{"formula": "rhombohedral SiO₂", "sg": "R32", "case": "under 10 GPa", "xc": "PBEsol", "average volume per atom [Å3/atom]": 13.6, "observed": "SiO2 (P3221) at ambient pressure: volume 12.57 Å³/atom (diffraction)"}
{"formula": "monoclinic HfZrTiS₆", "sg": "Cm", "case": "-2.4% uniaxial strain parallel to [010]", "xc": "r2SCAN+D3(BJ)", "average volume per atom [Å3/atom]": 21.1}
{"formula": "Ni2Si", "sg": "P-62m", "xc": "AM05", "average volume per atom [Å3/atom]": 10.6, "observed": "Ni2Si (P63/mmc): volume 10.22 Å³/atom (diffraction)"}
{"formula": "CsCl-type PtAl", "xc": "HSE03", "average volume per atom [Å3/atom]": 14.4}
{"formula": "trigonal Ti₃S₄Te₂", "sg": "P3̄m1", "xc": "LDA", "average volume per atom [Å3/atom]": 20.0}
{"formula": "trigonal LuGa₃Al₂P₆", "sg": "P3m1", "xc": "rSCAN", "average volume per atom [Å3/atom]": 21.7}
{"formula": "Zr4C3N", "sg": "Pm-3m", "xc": "BEEF-vdW", "average volume per atom [Å3/atom]": 12.9}
{"formula": "tetragonal ordered Mg₀.₆Zn₀.₄O", "sg": "I4/mmm", "xc": "rigid-ion Morse (force field)", "average volume per atom [Å3/atom]": 9.3}
{"formula": "orthorhombic TaVAl", "sg": "Imma", "xc": "SevenNet-0 (machine-learned potential)", "remark": "doubtful: it relaxed to a cell whose proportions differ from the given one's by over 8%", "average volume per atom [Å3/atom]": 15.6}
{"formula": "tetragonal MgVGe", "sg": "P4/nmm", "case": "under 4 GPa", "xc": "r2SCAN+SOC", "average volume per atom [Å3/atom]": 16.0}
{"formula": "In5GaP4As2", "sg": "P1", "xc": "HSE06", "average volume per atom [Å3/atom]": 25.6}
{"formula": "tetragonal Mg₂ZnN₂", "sg": "I4/mmm", "case": "under 12 GPa", "xc": "PET-OMat-S (machine-learned potential)", "average volume per atom [Å3/atom]": 11.1}
{"formula": "orthorhombic ScZr₂N₂", "sg": "Immm", "xc": "r2SCAN", "average volume per atom [Å3/atom]": 14.5}
{"formula": "cubic Ca₂ScNbO₆", "sg": "Fm3̄m", "xc": "MACE-MPA-0 (machine-learned potential)", "average volume per atom [Å3/atom]": 13.3}
{"formula": "AgIn2Sn", "sg": "P4mm", "xc": "PBEsol", "average volume per atom [Å3/atom]": 23.1}
{"formula": "monoclinic Ge₂BiSbSe₅", "sg": "Cm", "case": "-0.5% uniaxial strain parallel to [100]", "xc": "SevenNet-0 (machine-learned potential)", "average volume per atom [Å3/atom]": 28.1}